DFT results

We ran LDA on TaSbO5 [Pm] and found that its harmonic mean of the directional hole effective masses is 1.998 m0.
When monoclinic rubidium molybdate (+2.25% strain along the [100] axis, no transverse cell relaxation) is calculated with PBE, the harmonic mean of the directional hole effective masses is 4.424 m0 and the σ (uniaxial, tension positive) is 0.802 GPa.
We ran PBE on Sr₃Co₈Al [P6₃/mmc] and found that its enthalpy of formation is 0.2 eV/atom.
When half-Heusler TiCoAs [F4̄3m] is calculated with LDA (remark: doubtful), the harmonic mean of the directional hole effective masses is 1.387 m0.
We ran LDA on Sn2Ge2Se3Te [P4/mmm] (at 2 GPa) and found that its average volume per atom is 24 Å3/atom.
When beta-indium(III) iodide (under biaxial strain of -1.5% in the (001) plane) is calculated with rev-vdW-DF2, the E_strained − E_unstrained is 0.847 meV per atom and the average in-plane normal stress (+ tensile, − compressive) is -0.213 GPa.
We ran HSEsol on GaAl₂Sb₃ [P3̄m1] and found that its calculated band-gap energy is 0.0 eV.
When ordered Mg₀.₅Cd₀.₅GeO₂ [P4mm] is calculated with PET-OMat-S (machine-learned potential), the average volume per atom is 16 Å3/atom.
We ran PBE on YSc₅N₆ [P3̄m1] (under biaxial strain of -1.2% in the (0001) plane) and found that its near-Fermi-level density of states (DOS, window half-width ≈ 0.4 eV) is 0.040 states/eV per atom.
We ran PBEsol on ordered Ga₀.₅Al₀.₅N [P3m1] and found that its lattice parameter along the a axis is 3.146 Å, its length of lattice vector c is 5.096 Å, its density is 4.742 g/cc, its average nearest-neighbour interatomic distance is 1.909 Å, its distance from nitrogen to the closest atom in its first coordination shell is 1.898 Å and its maximum first-shell bond length around nitrogen is 1.960 Å.
We ran r2SCAN on Ru₃ZrN₄ [C2/m] and found that its average volume per atom is 10 Å3/atom.
We ran PET-OMAD-S (machine-learned potential) on ordered Mo₀.₅W₀.₅N [P3m1] (under biaxial strain of -0.5% in the (101̄0) plane) and found that its average volume per atom is 10 Å3/atom.
We ran PBE on chromium nitride (CrN) [P6̄m2] (in the unit cell of WN) and found that its average nearest-neighbour interatomic distance is 2.205 Å and its average nearest-neighbor distance at the 6-coordinate Cr site is 2.205 Å.
When TaW₃CN₃ [P3m1] is calculated with WC (remark: doubtful: it includes the strain energy of another functional's geometry), the enthalpy of formation is -0.5 eV/atom.
When ordered Zr₀.₅Ti₀.₅N [P4/mmm] is calculated with r2SCAN, the near-Fermi-level density of states (DOS, window half-width ≈ 0.2 eV) is 0.413 states/eV per atom.
We ran PBEsol on PtCu₃Al₄ [P4/mmm] (+3% biaxial strain parallel to (001), zero out-of-plane strain) (remark: doubtful) and found that its E_strained − E_unstrained is 18.64 meV per atom.
When Zn2HgSeTe2 [P3m1] is calculated with WC (remark: doubtful), the shear modulus (VRH average) is 14.94 GPa, the modulus of elasticity (Hill average) is 40.81 GPa, the stiffness matrix element C11 is 72.24 GPa, the stiffness matrix element C12 is 42.64 GPa, the stiffness matrix element C13 is 35.58 GPa and the stiffness matrix element C33 is 84.99 GPa.
We ran PBE0@PBE on ordered InAl₀.₅Ga₀.₅O₃ [R3] (under biaxial strain of -2% in the (0001) plane) and found that its calculated band-gap energy is 4.4 eV.
When BaSr₂Ti₃O₉ [Cmmm] (under biaxial strain of +2% in the (001) plane) is calculated with MACE-MPA-0 (machine-learned potential), the average volume per atom is 13 Å3/atom.
We ran HSEsol on an isolated sheet of HfZrSeS₃O₂ (biaxially strained in plane by +2%) and found that its calculated band-gap energy is 2.5 eV.
When ordered ZnS₀.₆Se₀.₄ [R3m] (+3% [0001]/[11̄00] shear strain) is calculated with PBEsol, the harmonic mean of the directional hole effective masses is 0.328 m0, the E_strained − E_unstrained is 1.542 meV per atom and the τ is 0.805 GPa.
When CuPt-ordered In₀.₅Ga₀.₅Sb (under biaxial strain of -2% in the (0001) plane) is calculated with LDA, the average volume per atom is 30 Å3/atom.
When ordered Cs₀.₅Rb₀.₅CdF₃ [Fm3̄m] (+2% [111] uniaxial strain) is calculated with WC, the calculated band-gap energy is 3.0 eV.
We ran rVV10 on VFeP₂S₆ [C2] (pressurized to 1 GPa) and found that its calculated band-gap energy is 0.3 eV.
We ran MACE-MPA-0+D3(BJ) (machine-learned potential) on Ga2Ge4O11 [P-1] and found that its K0 is 41 GPa.
When an isolated sheet of RuFeCl₆ is calculated with AM05 (remark: doubtful), the E_vac − EF is 6.1 eV.
We ran PBE on ordered In₀.₅Ga₀.₅P₀.₅As₀.₅ [P3m1] and found that its lattice parameter along the a axis is 4.129 Å, its length of lattice vector c is 6.797 Å, its density is 4.806 g/cc, its average nearest-neighbour interatomic distance is 2.465 Å, its distance from indium to the closest atom in its first coordination shell is 2.552 Å and its maximum first-shell bond length around indium is 2.676 Å.
When Pb₂ZrNbO₆ [I4mm] is calculated with vdW-DF-cx, the near-Fermi-level density of states (DOS, window half-width ≈ 0.2 eV) is 0.370 states/eV per atom.
We ran r²SCAN+D3(BJ) on simple cubic arsenic and found that its near-Fermi-level density of states (DOS, window half-width ≈ 0.2 eV) is 0.371 states/eV per atom and its mean carrier speed at the Fermi energy is 17.21 10⁵ m/s.
When cadmium (Cd) [P6/mmm] is calculated with PET-OMat-S (machine-learned potential) (remark: doubtful: it relaxed to a cell whose proportions differ from the given one's by over 8%), the average volume per atom is 24 Å3/atom. In the lab, Cd (P63/mmc) shows a volume of 21.59 Å³/atom (diffraction).
When tritellurium dichloride (Te₃Cl₂) [P2₁/c] is calculated with HSE06@PBE, the calculated band-gap energy is 1.9 eV. Experiment gives it an optical gap of 1.3 eV (powder, diffuse reflectance).
When Hf2Zr2GeO10 [R-3m] is calculated with MACE-MPA-0 (machine-learned potential), the stiffness matrix element C44 is 165.2 GPa, the ν (Hill average) is 0.330, the longitudinal acoustic velocity (polycrystalline average) is 6.657 km s⁻¹, the shear sound speed (polycrystalline) is 3.350 km s⁻¹ and the θD from the mean sound velocity is 506.0 K.